DFT results

Crystal; Symmetry; Case; lab value; Theory; Result
CdI2-type MnO2; -; -; MnO2 (P42/mnm): formation enthalpy = -520 kJ/mol (298 K, Kubaschewski thermochemical tables); r2SCAN+rVV10; formation energy -1.99 eV per atom
MgHg4S5; I-4m2; -; -; DFT-HSE06; calculated least direct gap 0.96 eV
Na-Pd-Pt-In compound Na2PdPtIn; Cc; -; -; r2SCAN+rVV10; magnetic moment 0.00 μB per atom
chalcopyrite CdSiAs2; I-42d; interstitial H; -; r2SCAN+rVV10, against HSE06's band edges; "defect's donor level, below the conduction-band bottom 0.69 eV; defect's acceptor level, above the valence-band top 0.82 eV; defect's deepest level, from the nearer band edge 0.69 eV; formation energy of interstitial H⁺ at the valence-band top 0.99 eV"